DFT results

Cr2Mn [Cmcm], -0.8% biaxial strain in the (010) plane
functional: CHGNet 0.3.0 (machine-learned potential)
strain energy: 0.797 meV/atom
average of the two in-plane principal stresses (tension taken as positive): -1.458 GPa

cubic LiPbPtY [No. 216]
functional: MS2
theoretical lowest direct bandgap: 0.677 eV

w-BN [P63mc], +2.25% shear strain between [11-20] and [1-100]
functional: DD-r²SCANH
theoretical lowest direct bandgap: 10.77 eV
experiment: BN (hexagonal (layered), P63/mmc): smallest direct gap = 6.42 eV (film, 300 K, photocurrent excitation spectroscopy)

tetragonal Ag2Ga2HfIr2Ti [No. 115]
functional: DFT-LDA
DOS within ~0.2 eV of E_F: 0.694 states/eV per atom

monoclinic O7Sb2Zn2 [No. 12]
functional: DFT (PBEsol)
volume: 14.3 Å³ per atom

rhombohedral NbO3Tl [No. 160]
functional: r2SCAN meta-GGA
hole eff. mass (directional harmonic avg.): 0.531 m_0

Mg6Se2TeS3 [P1]
functional: DFT (PBEsol)
B_0: 50 GPa

TiIr [Cmmm]
functional: DFT (PBEsol)
B_0: 246 GPa